Calculated properties

At the PET-MAD-S 1.6 (machine-learned potential) level, Li3AuB4C4 in P2/m shows a V/N of 8.7 Å³/atom.
According to SevenNet-0 (machine-learned potential), Sc2PbSnO6 in P4/mmm has a V/N of 13.7 Å³/atom.
According to WC, rhombohedral barium titanate has a V/N of 12.8 Å³/atom. Experiment gives it a volume of 12.85 Å³/atom (diffraction).
At the SevenNet-0 (machine-learned potential) level, ordered Cd0.5Zn0.5Se in P3m1 shows a V/N of 26.7 Å³/atom.
According to Buckingham (force field), titanium dioxide-II (under uniaxial strain of +1% in the [010] direction) has a V/N of 10.0 Å³/atom. Measurements on unstrained TiO2 (P42/mnm) find a volume of 10.39 Å³/atom (diffraction).
At the SevenNet-0 (machine-learned potential) level, B1 calcium telluride (P = 0.5 GPa) shows a V/N of 32.4 Å³/atom. In the lab, CaTe (Fm-3m) at ambient pressure shows a volume of 31.93 Å³/atom (diffraction).
According to PET-OMat-S (machine-learned potential), PbRuO2Se in P4/mmm (at 15 GPa) has a V/N of 14.9 Å³/atom.
According to DFT-LDA, GaSb (gallium antimonide) ((110) in-plane biaxial strain of +2.4%) has a V/N of 28.8 Å³/atom.
At the r²SCAN level, bcc titanium shows a V/N of 17.2 Å³/atom. When it is measured, the volume is 17.68 Å³/atom (298 K, diffraction).
According to Stillinger-Weber (force field), Cd4ZnHgTe6 in Pm (+2.25% uniaxial strain along [010]) has a V/N of 33.2 Å³/atom.
According to GGA-PBEsol, Pt2CoNi2Al5 in C2/m (under uniaxial strain of -1.6% in the [010] direction) has a V/N of 12.7 Å³/atom.
At the GGA-PBEsol level, LiCaAgAl in F-43m (P = 10 GPa) shows a V/N of 16.5 Å³/atom.
According to GGA-PBE, TiCoPtCu in Pmmm has a V/N of 13.2 Å³/atom.
According to GGA-PBEsol, Sr2CuCoO6 in P4/mmm has a V/N of 11.0 Å³/atom.
According to GGA-PBE, HfSnO4 in P4/mmm has a V/N of 11.3 Å³/atom.
At the SevenNet-0+D3(BJ) (machine-learned potential) level, Hf3S4Se2 in P-3m1 ((0001) in-plane biaxial strain of +1.5%) shows a V/N of 22.6 Å³/atom.
At the GGA-PBE level, AuGaS2 in C2/m shows a V/N of 18.4 Å³/atom.
According to MACE-MPA-0 (machine-learned potential), Au2TaNbS6 in Pmc21 (remark: doubtful: it relaxed to a cell whose proportions differ from the given one's by over 8%) has a V/N of 23.1 Å³/atom.
According to PET-MAD-S 1.6 (machine-learned potential), Ti3VSi2Ge2 in Pmmm ((001) in-plane biaxial strain of -1.6%) has a V/N of 14.5 Å³/atom.
According to CHGNet 0.3.0 (machine-learned potential), TiVO4 in I-4m2 (starting from the I-4m2 structure) has a V/N of 11.6 Å³/atom.
At the Stillinger-Weber (force field) level, Cd6S4SeTe in P3m1 shows a V/N of 26.7 Å³/atom.
At the r²SCAN+rVV10 level, NiNbS4 in P-6m2 shows a V/N of 18.3 Å³/atom.
According to SevenNet-0 (machine-learned potential), Cs4HFBr2 in Cmmm has a V/N of 40.1 Å³/atom.
At the GGA-PBE level, C15 ScAl2 in Fd-3m (at 3 GPa) shows a V/N of 17.6 Å³/atom.